monoclinic Sn$_2$TeSe$_4$S$_2$ (C2)
functional: rVV10
remark: doubtful: the gap is so narrow that the bands may be crossed or inverted
calculated band gap: 0.1 eV

rhombohedral CuGeSbTe (R3m), on the lattice of CuGeAsTe
functional: HSE12s
calculated band gap: 0.0 eV

monoclinic CdZn$_4$Se$_4$Te (Cm)
functional: r²SCANh+SOC
calculated band gap: 1.8 eV

Y2Ga2AlN5 (R-3m), on the lattice of Y2Sc2AlN5
functional: HSE06
calculated band gap: 2.1 eV

tetragonal Hf$_3$Pd$_2$ (I4/mmm)
functional: LDA
calculated band gap: 0.0 eV

monoclinic Y$_6$SbAs$_3$Se$_2$ (C2)
functional: r²SCAN+SOC
calculated band gap: 0.0 eV

TaSi2 (P4/nmm), on the lattice of TaGe2
functional: HSE06
calculated band gap: 0.0 eV
experimental value: unstrained TaSi2 (P6422): band gap 0 eV (a metal, no gap)

Ag2SnPbBr6 (Cm), +1% biaxial strain in the (001) plane
functional: B1WC
calculated band gap: 3.6 eV

Ga2PSb (R3m), +1.2% uniaxial strain along [0001]
functional: PBEsol
calculated band gap: 0.0 eV

wurtzite BP (P63mc), -0.8% uniaxial strain along [0001]
functional: rSCAN
calculated band gap: 1.2 eV
experimental value: unstrained BP (F-43m): band gap 2.1 eV

monoclinic K$_5$AuI$_4$ (C2/m)
functional: HSE06
calculated band gap: 3.9 eV

SiSn (P63mc), -1.5% biaxial strain in the (0001) plane
functional: DSH
calculated band gap: 0.9 eV

orthorhombic WPt$_2$Ni (Pmmm)
functional: HSEsol+SOC
calculated band gap: 0.0 eV

Mo2SSe2Te (P3m1), on the lattice of Hf2SSe2Te
functional: HSE06
calculated band gap: 0.0 eV

TaTiVSi6 (Fmm2)
functional: HSE06
calculated band gap: 0.0 eV

rhombohedral BaSrPdGa (R3m), at 2 GPa
functional: r²SCAN
calculated band gap: 0.0 eV